In2O3 [Pbcn]; PET-OMat-S+D3(BJ) (machine-learned potential); volume: 12.6 Å³/atom; vs measured: In2O3 (R-3c): volume 12.61 Å³/atom (diffraction)
Zn2SnGeO6 [R3]; SevenNet-0 (machine-learned potential); lowest optical phonon at the zone centre (negative if imaginary): 106.4 cm⁻¹